With DFT-HSE06, we obtain for Li2MgSnS4 [I-4] a volume of 22 Å³ per atom.

With DFT-HSE06, we obtain for Bi2InNbO7 [Pmma] (nonmagnetic calculation) a volume of 14 Å³ per atom.

With r2SCAN+rVV10, we obtain for HfSnS3 [Pnma] a volume of 24 Å³ per atom. Experiment gives it a volume of 23.42 Å³/atom (diffraction).

Calculations on Ag16Cu8IrO4(PO4)7 [P1] with DFT-r2SCAN yield a volume of 13 Å³ per atom.

With DFT-HSE06, we obtain for Sr2DyMoO6 [P2_1/c] a volume of 14 Å³ per atom.

Calculations on SrPt2Bi2 [P21/m] with DFT-r2SCAN yield a volume of 26 Å³ per atom.

Calculations on Bi3PtTa12O36 [P1] with DFT-r2SCAN yield a volume of 13 Å³ per atom.

Calculations on zinc-blende indium monoarsenide [F-43m] with r2SCAN+rVV10 yield a volume of 28 Å³ per atom. Experiment gives it a volume of 27.79 Å³/atom (diffraction).